GGA-PBEsol predicts that Sr$_2$CaPbTe$_4$ [No. 10] has a bulk modulus of 39 GPa.

GGA-PBEsol gives Ti$_3$Pt$_3$SnSi$_2$ [No. 44] a bulk modulus of 168 GPa.

SevenNet-0 (machine-learned potential) predicts that Cd$_2$Sb$_2$O$_7$ [No. 12] has a bulk modulus of 75 GPa.

HSE06 predicts that Ag$_2$ZrF$_6$ [No. 162] (remark: doubtful: the cell is unstable against strain in DFT) has a bulk modulus of 49 GPa.

PET-MAD-S 1.6 (machine-learned potential) gives Cd$_3$MgSe$_3$Te [No. 156] a bulk modulus of 44 GPa.

SevenNet-0 (machine-learned potential) gives KLi2PS4 [I-42m] a bulk modulus of 22 GPa.

MACE-MPA-0 (machine-learned potential) predicts that BaSrScAsO$_6$ [No. 216] has a bulk modulus of 150 GPa.

MACE-MPA-0 (machine-learned potential) gives Ta$_3$PtN [No. 47] a bulk modulus of 240 GPa.

GGA-PBEsol gives V5WC3 [P3m1] a bulk modulus of 252 GPa.

CAM-B3LYP gives AcAgOS [No. 129] a bulk modulus of 70 GPa.

PET-OMAD-S (machine-learned potential) gives Cd3In2GaP3Se3 [Cm] a bulk modulus of 59 GPa.

GGA-PBEsol predicts that Zr$_2$PdNiCu$_2$In$_2$ [No. 115] has a bulk modulus of 146 GPa.

In the lab, MgSO4 (Cmcm) shows a bulk modulus of 64.11 GPa (neutron powder diffraction to 6.4 GPa at room temperature). LDA predicts that alpha-MgSO$_4$ has a bulk modulus of 84 GPa.

GGA-PBEsol predicts that In$_3$AlAsSb$_3$ [No. 38] has a bulk modulus of 48 GPa.

GGA-PBEsol predicts that HfPt$_2$O$_6$ [No. 162] has a bulk modulus of 225 GPa.

MACE-MPA-0 (machine-learned potential) predicts that Lu$_2$AgC [No. 166] has a bulk modulus of 76 GPa.